Zr<sub>2</sub>CO (P6<sub>3</sub>/mmc); PBEsol; mean atomic volume 12.5 Å³/atom
GaAl<sub>2</sub>Sb<sub>3</sub> (P3m1), uniaxially strained by -2.4% along [0001]; GW (G0W0@PBE); computed E<sub>g</sub>^dir 0.583 eV
Cs2LiInBr6 (Fm-3m); PBE; mean atomic volume 34.1 Å³/atom
Y2TiAlO6 (P4/mmm, tetragonal); MACE-MPA-0 (machine-learned potential); mean atomic volume 11.1 Å³/atom
BaSrNF (R3m); PBE+SOC; mean atomic volume 21.5 Å³/atom
defect chalcopyrite HgGa2S4 (I-4), +2% uniaxial strain along [001], other dimensions held; PBEsol (remark: without LO-TO splitting); highest-frequency Γ mode without LO–TO splitting 353 cm-1
CuNi (R-3m), lattice fixed to that of PdNi; PW91; net magnetic moment μ 0.15 Bohr magnetons per atom
SbBN<sub>2</sub> (P-3m1), uniaxially strained by +1.5% along [0001]; rev-vdW-DF2; average lateral strain -0.015 %
orthorhombic Ba2SiO4 (Pnma), +1.5% biaxial strain in the (010) plane; HSE06@PBE; computed energy band gap 6.57 eV
Al<sub>2</sub>PAs (R3m), external pressure of 2 GPa; WC; computed energy band gap 1.28 eV
Y4Bi3Sb (Pm-3m); PBE; cell parameter a 6.295 Å; ρ 7.352 g/cc; average nearest-neighbor distance ⟨d<sub>NN</sub>⟩ 3.147 Å; shortest bond length from Bi to its first coordination sphere 3.147 Å; largest Bi–ligand distance in the first coordination shell 3.147 Å
In<sub>2</sub>GaAsSb<sub>2</sub> (Imm2), uniaxially strained by +1.5% along [010]; PBE; mean atomic volume 32.1 Å³/atom
CsCl-type ScAg; r2SCAN; bulk modulus 89 GPa
orthorhombic PbCl<sub>2</sub>; PBEsol; ρ 6.037 g/cc; average nearest-neighbor distance ⟨d<sub>NN</sub>⟩ 2.846 Å; cell parameter a 7.535 Å; lattice constant b 4.481 Å; cell length c 9.061 Å; average Cl-site bond length (first coordination sphere) 2.958 Å; vs observed: density 5.85 g/cm³ (293 K), a = 7.605 Å (compiled crystal data, on the paper's own axes)
SrPbTi<sub>2</sub>O<sub>6</sub> (P4/mmm), uniaxially strained by -2% along [001]; PBE; mean atomic volume 12.2 Å³/atom
hexagonal FeSe (P63/mmc); PBE; ρ 6.601 g/cc; average nearest-neighbor distance ⟨d<sub>NN</sub>⟩ 2.569 Å; cell parameter a 3.642 Å; cell length c 5.904 Å; average of the 6 shortest interatomic distances from the Fe site 2.569 Å; vs observed: density 6.7 g/cm³ (hexagonal, 298 K), a = 3.65, c = 5.99 Å (NiAs type)
TiNb (Cmmm); PBEsol; ρ 6.901 g/cc; average nearest-neighbor distance ⟨d<sub>NN</sub>⟩ 2.801 Å; cell parameter a 3.223 Å; lattice constant b 4.581 Å; cell length c 4.588 Å; average of the 8 shortest interatomic distances from the Ti site 2.802 Å
InScAlAs3 (Imm2); PET-OMAD-S (machine-learned potential); min. optical phonon freq. at Γ (imag. as negative) 42.99 cm-1
NbS<sub>2</sub> (P-3m1); PBE+D3(BJ); mean atomic volume 18.2 Å³/atom
HfSnO<sub>2</sub>Te<sub>2</sub> (Cmmm), external pressure of 16 GPa; PBEsol; computed energy band gap 0.00 eV
ZnMnO<sub>2</sub> (C2/m); PBE; average of the 6 shortest interatomic distances from the Zn site 2.183 Å
Hf<sub>4</sub>ZrCN<sub>4</sub> (R3m), +2% (0001) biaxial strain, out-of-plane dimension fixed; PET-MAD-S 1.6 (machine-learned potential); elastic strain energy 14.64 meV/atom; average of the two in-plane principal stresses (tension taken as positive) 9.469 GPa
Ca<sub>2</sub>NbSnO<sub>6</sub> (P4/mmm), lattice fixed to that of Sr<sub>2</sub>NbSnO<sub>6</sub>; PBEsol; computed energy band gap 0.00 eV
CuPt-ordered GaAlAs2 (R3m), +1.2% uniaxial strain along [0001]; PET-OMAD-S (machine-learned potential) (remark: without LO-TO splitting); highest-frequency Γ mode without LO–TO splitting 346 cm-1
TiTa<sub>2</sub>NbC<sub>4</sub> (Cmmm), (001)-plane biaxial strain: +1.6%; LDA; electronic density of states near the Fermi level (within about 0.2 eV) 0.323 states/eV per atom; elastic strain energy 11.24 meV/atom; average of the two in-plane principal stresses (tension taken as positive) 10.63 GPa
Al<sub>2</sub>Ge<sub>4</sub>O<sub>11</sub> (P-1); LDA; conduction-band effective mass 0.43 m₀
anatase-type ZrO2 (I41/amd); r2SCAN; total (electronic + ionic) dielectric constant 15.2; vs observed: ZrO2 (phase not stated): static permittivity 25 (approximate value)
Si<sub>2</sub>GeO<sub>6</sub> (C2), +3% (001) biaxial strain, out-of-plane dimension fixed; PBE (remark: doubtful); hole effective mass m<sub>h</sub>* harmonically averaged over directions 3.425 m₀
Sn<sub>3</sub>GeSi<sub>2</sub>N<sub>8</sub> (Pm), external pressure of 4 GPa; r2SCAN; mean atomic volume 13.1 Å³/atom
BaF<sub>2</sub> (Pnma), lattice fixed to that of PbF<sub>2</sub>; PBEsol; conduction-band effective mass 0.73 m₀
VPtTe<sub>4</sub> (P2/m), (100)-plane biaxial strain: +3%; PBE+D3(BJ); mean atomic volume 25.2 Å³/atom
Fe2PtPd (Cmmm), at 2 GPa; PBEsol; net magnetic moment μ 1.61 Bohr magnetons per atom